[r²SCAN] rock-salt ScN (Fm-3m): atomic volume = 11.4 Å3/atom [experimental value: volume 11.39 Å³/atom (diffraction)]
[revPBE+D3] double perovskite Ca2AlNbO6: formation enthalpy = -3.01 eV/atom